{"compound": "NiSi3P4", "space_group": "I-42m", "system": "at 4 GPa", "method": "PBEsol", "calculated minimum direct band gap [eV]": 0.501}
{"compound": "M'-YTaO4", "system": "biaxial ε∥ = -1%, (010) plane", "method": "HSE06@PBE", "calculated minimum direct band gap [eV]": 6.359, "lab value": "unstrained YTaO4 (C2/c): band gap = 5.0 eV (transmittance)"}
{"compound": "In4Te2SeS", "space_group": "P3m1, trigonal", "method": "HSEsol", "remark": "doubtful: the step to a band edge, which was taken from another method's bands, may not hold here", "calculated minimum direct band gap [eV]": 0.535}
{"compound": "ordered Sb2Se2.5S0.5", "system": "2D form, uniaxially strained in-plane by +1.6%, normal to a shortest lattice vector, remaining dimensions unchanged", "method": "PBEsol", "calculated minimum direct band gap [eV]": 1.098}
{"compound": "Cs4PbCl6", "space_group": "R-3c, rhombohedral", "method": "PW91", "calculated minimum direct band gap [eV]": 4.275, "lab value": "optical gap = 4.37 eV (optical absorption)"}
{"compound": "orthorhombic KNbO3", "system": "input structure: Amm2 (No. 38)", "method": "B3PW91", "calculated minimum direct band gap [eV]": 4.651}
{"compound": "WSSe", "space_group": "P-6m2", "method": "r2SCAN+rVV10", "calculated minimum direct band gap [eV]": 1.106, "lab value": "WSSe (alloy, P63/mmc): optical gap = 1.77 eV (1 layer, micro-photoluminescence peak)"}
{"compound": "ordered W0.5Mo0.5Se2", "space_group": "P-6m2, hexagonal", "system": "+1.6% (0001) biaxial strain, out-of-plane dimension fixed", "method": "rev-vdW-DF2", "calculated minimum direct band gap [eV]": 1.139, "lab value": "unstrained W0.5Mo0.5Se2 (alloy, P63/mmc): smallest direct gap = 1.6 eV (80 K, reflectance)"}
{"compound": "LiAlS2", "space_group": "P3m1, trigonal", "method": "GW (G0W0 from PBE)", "calculated minimum direct band gap [eV]": 3.286}
{"compound": "Na6SbBi", "space_group": "P-6m2, hexagonal", "method": "r²SCAN", "calculated minimum direct band gap [eV]": 0.564}
{"compound": "InBN2", "space_group": "P3m1, trigonal", "method": "rSCAN", "calculated minimum direct band gap [eV]": 1.031}
{"compound": "LaAlTe3", "space_group": "P3m1", "method": "LDA+SOC", "remark": "doubtful: the gap is so narrow that the bands may be crossed or inverted", "calculated minimum direct band gap [eV]": 0.143}
{"compound": "SrAl2TiO6", "space_group": "P4/mmm", "method": "HSE06", "calculated minimum direct band gap [eV]": 1.811}
{"compound": "ScTaO4", "space_group": "P-4m2, tetragonal", "system": "at the lattice parameters of AlTaO4", "method": "GW (G0W0 from PBE)", "calculated minimum direct band gap [eV]": 4.450}
{"compound": "YGaS3", "space_group": "R3c, rhombohedral", "system": "under 0.5 GPa", "method": "PBE0@PBE", "calculated minimum direct band gap [eV]": 4.339}
{"compound": "SrBi2Se4", "system": "2D form", "method": "HSE06+D3(BJ)", "calculated minimum direct band gap [eV]": 2.190}